When trilithium tantalate (space group Pmn2_1) is calculated with DFT (PBEsol), the mean atomic volume is 11.1 Å3/atom. In experiments on Li3TaO4 (C2/c), the volume is 9.43 Å³/atom (293 K, diffraction). When copper aluminium ditelluride (space group I-42d) is calculated with HSE06 hybrid DFT, the mean atomic volume is 27.6 Å3/atom. We ran HSE06 hybrid DFT on Be2BO3H (space group R-3c) (ε_biax = +3% in the (0001) plane) and found that its mean atomic volume is 9.9 Å3/atom. When NbMoCr2N2 (space group P4mm) is calculated with r2SCAN meta-GGA, the mean atomic volume is 10.8 Å3/atom.